AgLaPbSb (space group P4/nmm, #129), gold substitutional on silver (Au_Ag), site fraction 1/8; WC; density of states within about 0.4 eV of the Fermi level 0.562 states/eV per atom
Ge4Si (space group R-3m), Al substituting for Si, 1 in 14; WC (remark: doubtful: it includes the strain energy of another functional's geometry); substitution energy 0.09 eV
TaNbO5 (space group P-1); DFT-PBEsol; volume 12.0 Å³ per atom
ordered Hf0.5Zr0.5Fe2 (space group P-6m2, #187), neutral zirconium vacancy (V_Zr), calculated in a cell of 36 atoms; DFT-PBEsol; mean outward shift of the defect site's first shell of neighbours -0.046 Å; largest shift of a host atom 0.358 Å
MgCd4ZnS6 (space group P3m1); DFT-PBEsol; calculated widest gap near the Fermi level 1.337 eV; calculated gap between filled and empty levels 1.337 eV
3R-MoTe2 (space group R3m), sheet, 2 layers; DFT (LDA) (remark: doubtful); ionization energy 5.00 eV; vs expt.: MoTe2 (P63/mmc): ionisation energy = 4.9 eV ((0001) face, photoemission)
GeBi4Te7 (space group P-3m1), neutral Te-on-Bi antisite (site 1 of 2), 36-atom cell; DFT (LDA); calculated widest gap near the Fermi level 0.243 eV; calculated gap between filled and empty levels 0.000 eV; vs expt.: undoped GeBi4Te7 (P-3m1): band gap = 0.21 eV (electrical resistivity)
InAg3 (space group I4/mmm); revPBE (remark: doubtful: it includes the strain energy of another functional's geometry); energy of mixing from In and Ag in the I4/mmm structure -35.23 meV/atom
AlBiO3 (space group C2/m, #12), (100) facet, film thickness 11.8 Å; DFT-PBE; mean distance to the nearest neighbour 1.966 Å; distance between the film's outermost nuclei 10.04 Å; shortest distance between two atoms 1.846 Å
LiNbO2 (space group P63/mmc, #194), (11-20) facet, film thickness 7.2 Å; DFT-PBE; electron affinity 2.62 eV
Co5Fe2 (space group C2/m, #12), (100) facet, film thickness 7.9 Å; DFT-PBE; work function 4.28 eV
rock-salt InN, (110) facet, film thickness 21.4 Å; PBE+D4 (remark: doubtful: it includes the strain energy of another functional's geometry); surface energy 1.85 J/m²
FeSe, 2D form; DFT (LDA); density of states within about 0.4 eV of the Fermi level 0.726 states/eV per atom
anti-NiAs-type NNb, (10-10) facet, film thickness 10.2 Å; DFT-PBE (remark: doubtful: it includes the strain energy of another functional's geometry); surface energy 2.14 J/m²
alpha-GeTe (space group R3m, #160), (11-20) facet, film thickness 8.3 Å; DFT-PBEsol; calculated smallest direct gap 0.690 eV
Al6AsP5 (space group P31m, #157); DFT-r2SCAN (remark: doubtful: it includes the strain energy of another functional's geometry); formation energy -0.73 eV per atom
ilmenite-type O3SnZn; HSE06@PBE; calculated band gap 2.98 eV; vs expt.: optical gap = 3.7 eV (at an unstated temperature, by optical absorption)
Hf2O8TiZr (space group P-4m2, #115), phosphorus substitutional on oxygen (P_O) (next to 2 Hf and 1 Ti), site fraction 1/16; PBE+U (remark: doubtful: the moment doesn't fit the electron count, so bands are partly filled on this k-mesh); net spin moment of the cell 0.873 μB; largest spin moment on one atom 0.267 μB
BiSbSe2Te, neutral bismuth-on-tellurium antisite (Bi_Te) (next to 4 Bi and 2 Sb) in a sheet, calculated in a cell of 20 atoms; DFT (LDA); net spin moment of the cell 1 μB; largest spin moment on one atom 0.190 μB
ordered Ge1.5Si1.5N4 (space group R-3m, #166), neutral silicon-on-germanium antisite (Si_Ge), 28 atoms per supercell, pure elements as reference; LAK (remark: doubtful: it includes the strain energy of another functional's geometry); formation energy -2.37 eV
SbScSe2Te (space group R3m, #160); MACE-MPA-0+D3(BJ) (machine-learned potential); volume 26.3 Å³ per atom
Al2Ga3InP6 (space group P-4m2, #115), neutral aluminum vacancy (V_Al), calculated in a cell of 24 atoms; DFT-PBEsol; mean outward shift of the defect site's first shell of neighbours -0.060 Å; largest shift of a host atom 0.186 Å
CaCd2La, (110) surface slab, about 11 Å thick, with scandium in place of the outermost calcium; DFT-PBE; calculated band gap 0.00 eV
Ga2InP2Sb (space group P3m1, #156); revPBE; density of states within about 0.2 eV of the Fermi level 0.141 states/eV per atom
CdPbSTe (space group R3m, #160); DFT-PBEsol; calculated smallest direct gap 0.884 eV
CaF4Mg (space group P4/mmm, #123), sodium substitutional on calcium (Na_Ca), site fraction 1/4; DFT-PBE; substitution energy 6.52 eV
Al3CuNi (space group P3m1, #156), (11-20) facet, film thickness 6.1 Å; DFT (LDA); work function 4.70 eV
galena (PbS) (space group Fm-3m); DFT (LDA); calculated widest gap near the Fermi level 0.319 eV; calculated gap between filled and empty levels 0.319 eV; vs expt.: band gap = 0.41 eV (direct)
ordered InP0.5Sb0.5 (space group R-3m, #166), (11-20) facet, film thickness 7.9 Å; DFT-PBEsol; surface energy 0.59 J/m²
chalcopyrite AgGaSe2; HSE06@PBE; calculated band gap 1.09 eV; vs expt.: band gap = 1.7 eV (optical absorption edge)
STaTe (space group P-6m2, #187), niobium substitutional on tantalum (Nb_Ta) (next to 6 Te), x_Nb = 25%; rev-vdW-DF2; lattice constant a 3.423 Å; mean distance from the doped site to its 6 nearest neighbours 2.797 Å; change in volume per atom 0.100 %
face-centered cubic Ru, (001) facet, film thickness 9.5 Å; DFT-PBE; work function 4.83 eV; vs expt.: Ru (P63/mmc): work function = 5.52 eV ((001) face, macroscopic work function)